K2PtF6 (P-3m1): calculated and measured properties

Formation energy
- calculated, HSE06: -2.261 eV/atom
- calculated, PBE: -2.156 eV/atom
- calculated, r²SCAN+rVV10: -2.414 eV/atom
- calculated, SCAN: -2.412 eV/atom
- calculated, PET-MAD-S 1.6 (machine-learned potential): -2.407 eV/atom
- calculated, r2SCAN: -2.384 eV/atom
- calculated, PBEsol: -2.161 eV/atom
- calculated, rev-vdW-DF2: -2.226 eV/atom
- calculated, LDA: -2.374 eV/atom
- calculated, PET-MAD-S 1.6+D3(BJ) (machine-learned potential): -2.422 eV/atom
- measured: -2055 kJ/mol, or -2.367 eV per atom (formation enthalpy, at 298 K, by solution calorimetry)